Simulation summary

| crystal | symmetry | theory | cell volume per atom [Å³ per atom] | expt. |
|---|---|---|---|---|
| Fe2AsO5 | Imma | CHGNet 0.3.0 (machine-learned potential) | 12.8 | - |
| A15 Mo3Ga | - | MACE-MPA-0 (machine-learned potential) | 15.4 | volume = 15.05 Å³/atom (2 K, diffraction) |